Calculated properties

PBEsol predicts that orthorhombic SnMg6S4Te3 (space group Immm) (under biaxial strain of +0.5% in the (001) plane) has a mean atomic volume of 22.2 Å³ per atom.

Experimentally, unstrained FeNi (P4/mmm) has a volume of 11.49 Å³/atom (diffraction). PBEsol gives L10 FeNi (space group P4/mmm) (under biaxial strain of +3% in the (100) plane) a mean atomic volume of 11.2 Å³ per atom.

Experimentally, HfGeO4 (I41/a) has a volume of 10.34 Å³/atom (diffraction). LAK predicts that HfGeO4 (space group Cmmm) has a mean atomic volume of 11.0 Å³ per atom.

AM05 gives tetragonal Au2Mn (space group I4/mmm) a mean atomic volume of 15.9 Å³ per atom.

MACE-MPA-0 (machine-learned potential) predicts that tetragonal ScSi2TaO8 (space group I-4m2) (under biaxial strain of +0.75% in the (110) plane) has a mean atomic volume of 10.8 Å³ per atom.

PBE+D3(BJ) predicts that hexagonal WTaSe4 (space group P-6m2) (+2% uniaxial deformation along [11-20]) has a mean atomic volume of 20.9 Å³ per atom.

PBE predicts that rhombohedral ZnGaInO4 (space group R3m) (under biaxial strain of +0.75% in the (0001) plane) has a mean atomic volume of 12.2 Å³ per atom.

rev-vdW-DF2 gives monoclinic PbSnO2 (space group Cm) a mean atomic volume of 18.6 Å³ per atom.